Simulation summary

## NbRh (space group P4/mmm, tetragonal)
r2SCAN results
volume: 15.6 Å³/atom
expt.: volume 15.38 Å³/atom (diffraction)

## Th2PoTe (space group Fm-3m, cubic)
r2SCAN results
volume: 29.8 Å³/atom

## LaPtAlSi (space group Cmcm, orthorhombic)
r²SCAN+rVV10 results
volume: 20.2 Å³/atom

## LiTh3AsO5 (space group R-3m, rhombohedral)
r2SCAN results
volume: 16.3 Å³/atom

## La2NI2Cl (space group Ibam, orthorhombic)
r2SCAN results
volume: 30.6 Å³/atom

## anti-Th3P4-type La4Sb3
r²SCAN+rVV10 results
volume: 32.4 Å³/atom
expt.: volume 31.89 Å³/atom (diffraction)

## Rb6HgS4 (space group P6_3mc, hexagonal)
r²SCAN+rVV10 results
volume: 33.2 Å³/atom

## Rb2K2BeAs2 (space group R-3m, rhombohedral)
r2SCAN results
volume: 36.6 Å³/atom

## CsBiBr4 (space group P4/nbm, tetragonal)
r²SCAN+rVV10 results
volume: 34.4 Å³/atom

## NaCl-type ytterbium telluride
r²SCAN+rVV10 results
volume: 30.2 Å³/atom
expt.: volume 32.31 Å³/atom (diffraction)

## BeSnN2 (space group Pna2_1, orthorhombic)
r2SCAN results
volume: 10.9 Å³/atom

## Sr2PbO4 (space group I4/mmm)
HSE06 results
volume: 16.1 Å³/atom
expt.: Sr2PbO4 (Pbam): volume 15.47 Å³/atom (diffraction)

## ordered K1.5Li0.5AuP (space group C2/m, monoclinic)
r²SCAN+rVV10 results
volume: 25.3 Å³/atom

## Ba3TaAs3O (space group Pnma, orthorhombic)
r²SCAN+rVV10 results
volume: 31.6 Å³/atom

## Ti2In12N (space group P-3m1, trigonal)
r²SCAN+rVV10 results
volume: 22.3 Å³/atom

## SrCaPt (space group Pnma, orthorhombic)
r2SCAN results
volume: 28.4 Å³/atom

## Rb2K2BeP2 (space group R-3m)
r²SCAN+rVV10 results
volume: 33.6 Å³/atom

## ThCdGe (space group I4/mmm, tetragonal)
r2SCAN results
volume: 24.5 Å³/atom

## RbIO2F2 (space group P21)
r²SCAN+rVV10 results
volume: 17.9 Å³/atom

## CaBeSiH (space group P4/nmm, tetragonal)
r2SCAN results
volume: 14.4 Å³/atom

## Li4BaSb2 (space group P6_3/mmc, hexagonal)
r2SCAN results
volume: 24.8 Å³/atom

## Sc4Zr4Pt7Cu (space group P-43m)
r2SCAN results
volume: 18.1 Å³/atom

## Ca2ScAsS2 (space group I4/mmm, tetragonal)
HSE06 results
volume: 22.1 Å³/atom

## LiSn2Se3 (space group Cmcm, orthorhombic)
r²SCAN+rVV10 results
volume: 23.9 Å³/atom

## Hg2GeF6 (space group R3m, rhombohedral)
r2SCAN results
volume: 19.8 Å³/atom

## SrHgSn (space group P63mc)
r²SCANh results
volume: 28.9 Å³/atom

## CeNbO4 (space group C2/c)
r2SCAN results
volume: 13.6 Å³/atom
expt.: volume 13.52 Å³/atom (diffraction)

## SrPtAs (space group I4_1md, tetragonal)
r2SCAN results
volume: 23.2 Å³/atom

## vanadium pentoxide (space group Cc, monoclinic)
r2SCAN results
volume: 13.5 Å³/atom
expt.: V2O5 (Pmmn): volume 12.65 Å³/atom (diffraction)

## SrAl2S4 (space group I422)
r2SCAN results
volume: 23.7 Å³/atom

## ordered Hf0.9Zr0.1 (space group P-6m2, hexagonal)
r2SCAN results
volume: 22.5 Å³/atom

## LiAlS2 (space group R-3m)
r2SCAN results
volume: 15.9 Å³/atom